1. Zr2AgAl3 [R-3m]: r2SCAN electrons per atom (filled shells, Zr 4d) 3.1, band centre from the Fermi level (filled shells, Zr 4d) -1.60 eV, electrons per atom (filled shells, Ag 4d) 9.7, band centre from the Fermi level (filled shells, Ag 4d) -5.94 eV, electrons per atom (filled shells, Al 3p) 2.4, band centre from the Fermi level (filled shells, Al 3p) -3.28 eV
2. rhombohedral BaBi2As2 [#166]: r²SCAN+rVV10 states at the Fermi level per eV per atom of its element (Ba 5d) 0.12, states at the Fermi level per eV per atom of its element (Bi 6s) 0.022, states at the Fermi level per eV per atom of its element (Bi 6p) 0.34, states at the Fermi level per eV per atom of its element (As 4s) 0.048, states at the Fermi level per eV per atom of its element (As 4p) 0.24
3. cubic TiTaNb2 [#216]: r2SCAN elastic constant (C11) 202 GPa, elastic constant (C12) 130 GPa, elastic constant (C44) 25.9 GPa
4. RbGdTe2O8 [C2/c]: r2SCAN mean Bader basin volume (Rb) 22.4 Å³, mean Bader basin volume (Gd) 14.4 Å³, mean Bader basin volume (Te) 8.8 Å³, mean Bader basin volume (O) 13.5 Å³
5. GdYbAg2 [Fm-3m]: r2SCAN volume 24.0 Å³/atom
6. orthorhombic ScCu5In7 [#44]: r2SCAN reflectance (450 nm) 72 %, reflectance (550 nm) 72 %, reflectance (633 nm) 70 %, reflectance (650 nm) 70 %
7. orthorhombic CoAl3 [#62]: r2SCAN elastic constant (C11) 245 GPa, elastic constant (C12) 52.9 GPa, elastic constant (C13) 124 GPa, elastic constant (C22) 260 GPa, elastic constant (C23) 99.3 GPa, elastic constant (C33) 129 GPa
8. tetragonal HfZrRhZn [#99]: r2SCAN formation energy -0.55 eV/atom
9. monoclinic C12H8Cl2N2 [#14]: r²SCAN+rVV10 volume 10.6 Å³/atom; vs expt.: volume 11.32 Å³/atom (100 K, diffraction)
10. La3N2Br3 [Cmcm]: r²SCAN+rVV10 electron density of states mass 1.4 m_e, effective density of conduction states at 300 K 4.2e+19 per cm³, distance to the next conduction band 0.00 eV, hole mass 2.8 m_e, hole density of states mass 6.9 m_e, effective density of valence states at 300 K 4.5e+20 per cm³
11. tetragonal HfZr2Ni2 [#127]: r2SCAN states at Fermi level with spin-orbit coupling 1.03 per eV per atom, cohesive energy with spin-orbit coupling 5.59 eV/atom
12. monoclinic TlUSe2Cl [#11]: r²SCAN+rVV10 volume 31.4 Å³/atom